First-principles data

half-Heusler TiNiSi; rev-vdW-DF2; lowest optical phonon at the zone centre (negative if imaginary): 294.5 cm⁻¹
Pb2Sn4SSe5 (Cm), -0.5% uniaxial strain along [001]; GGA-PBE; energy relative to the unstrained cell: 0.069 meV/atom; uniaxial stress, positive in tension: -0.151 GPa
body-centered cubic Nb; GFN1-xTB (tight binding); shear modulus (Hill average): 33.68 GPa; Young's modulus (Hill average): 90.97 GPa; elastic constant C11: 142.0 GPa; elastic constant C12: 80.96 GPa; elastic constant C44: 35.96 GPa; Poisson's ratio (Hill average): 0.350; vs expt.: shear modulus 37.5 GPa (bcc), Young's modulus 104.9 GPa (bcc, polycrystal, 298 K), C11 246 GPa (bcc), C12 134.5 GPa (bcc, single crystal, 300 K), C44 28.7 GPa (single crystal, 300 K), Poisson's ratio 0.397 (bcc)
alpha-Si3N4 (P31c); MACE-MPA-0+D3(BJ) (machine-learned potential); volume: 10.5 Å³ per atom; vs expt.: volume 10.49 Å³/atom (diffraction)
magnesium cadmium scandium selenide MgCdSc4Se8 (F-43m, no. 216); PBE0; calculated band gap: 2.37 eV
CdSiSeTe2 (R3m, no. 160), ε_biax = -3.6% in the (0001) plane; rVV10; strain normal to the (0001) plane: 2.908 %
calcium cadmium oxide Ca5CdO6 (Cm, no. 8); GGA-PBEsol; volume: 15.9 Å³ per atom
intermetallic Ti3Pb (P63/mmc, no. 194), +3.6% (0001) biaxial strain, out-of-plane dimension fixed; r2SCAN meta-GGA; density of states within about 0.2 eV of the Fermi level: 1.207 states/eV per atom; energy relative to the unstrained cell: 33.75 meV/atom; mean in-plane stress, positive in tension: 7.814 GPa
intermetallic W6CoCu (Pm-3, no. 200); MACE-MPA-0 (machine-learned potential); bulk modulus: 244 GPa
intermetallic Cu3Al (P4/mmm, no. 123); PET-OMat-S (machine-learned potential); lowest optical phonon at the zone centre (negative if imaginary): 148.3 cm⁻¹
In5Al2NAs6 (Imm2, no. 44); DFT-LDA; calculated band gap: 0.00 eV
rocksalt NaBr; DFT-LDA; volume: 24.2 Å³ per atom; vs expt.: volume 26.64 Å³/atom (diffraction)
A15 Nb3Ge; GGA-PBEsol; density of states within about 0.2 eV of the Fermi level: 1.363 states/eV per atom
Hf2Ti3TaN6 (Cm); r2SCAN meta-GGA; volume: 10.5 Å³ per atom
hawleyite (CdS), at a pressure of 8 GPa; GGA-PBE; volume: 23.3 Å³ per atom; vs expt.: CdS (F-43m) at ambient pressure: volume 24.81 Å³/atom (diffraction)
hafnium cobalt carbide HfCo3C2 (P6/mmm, no. 191), at the lattice parameters of HfCo3B2; GGA-PBEsol; density of states within about 0.2 eV of the Fermi level: 0.658 states/eV per atom; largest spin moment on one atom: 0.000 μB
tin platinum sulfide SnPtS4 (C2/m, no. 12), +3% uniaxial deformation along [001]; PBE+D3(BJ); electron effective mass: 0.57 electron masses
In3GaSe2S2 (P3m1, no. 156), ε_biax = -2% in the (0001) plane; PBEsol+D3(BJ); hole mass (harmonic mean over directions): 0.242 m_e
cadmium mercury sulfide CdHgS2 (P-4m2, no. 115); BLYP; formation energy: -0.54 eV per atom
ScInGaN3 (Cm); PET-OMAD-S (machine-learned potential); formation energy: -0.75 eV per atom
W2NbGeSi5 (I4mm, no. 107); rSCAN; volume: 14.1 Å³ per atom
cubic TiS2; GFN1-xTB (tight binding); shear modulus (Hill average): 18.58 GPa; Young's modulus (Hill average): 46.31 GPa; elastic constant C11: 47.14 GPa; elastic constant C12: 22.05 GPa; elastic constant C44: 24.17 GPa
cadmium chromium oxide CdCrO4 (I41/amd, no. 141); MACE-MPA-0 (machine-learned potential) (remark: without LO-TO splitting); highest zone-center phonon: 883 cm⁻¹
silver gold nitride AgAu2N (P4/mmm, no. 123), +1% (001) biaxial strain, out-of-plane dimension fixed; GGA-PBE (remark: doubtful: it includes the strain energy of another functional's geometry); energy relative to the unstrained cell: -11.06 meV/atom